DFT results

When YZnAsO (P4/nmm) is measured, the band gap is 1.9 eV (optical). HSE06@PBE predicts that YZnAsO [P4/nmm] has a calculated min. direct gap of 1.929 eV. Experiment gives GaAl3N4 (alloy, P63mc) a band gap of 5.2 eV (film, doped, 295 K, photoluminescence). HSE06@PBE predicts that a (010) slab of GaAl3N4 [No. 8] (6.3 Å thick) has a calculated min. direct gap of 3.819 eV. HSE03 gives a (11-20) slab of ScGaAlN3 [No. 156] (6.4 Å thick) a calculated min. direct gap of 2.834 eV. When bulk HfO2 (phase not stated) is measured, the smallest direct gap is 5.9 eV. DFT (PBE) gives the (100) surface of HfO2 [Pca21] (7.8 Å film) a calculated min. direct gap of 4.231 eV. DFT (PBEsol) predicts that Mg2Cd2HgS5 [No. 160] has a calculated min. direct gap of 0.872 eV. GLLB-SC predicts that a 2D slab of Sn2SSe [No. 38] (4L) has a calculated min. direct gap of 1.009 eV. DFT (PBE) gives the (010) surface of GeSi2N4 [P21/m] (6.0 Å film) a calculated min. direct gap of 1.546 eV. PW91 gives B2NP [No. 160] a calculated min. direct gap of 1.497 eV.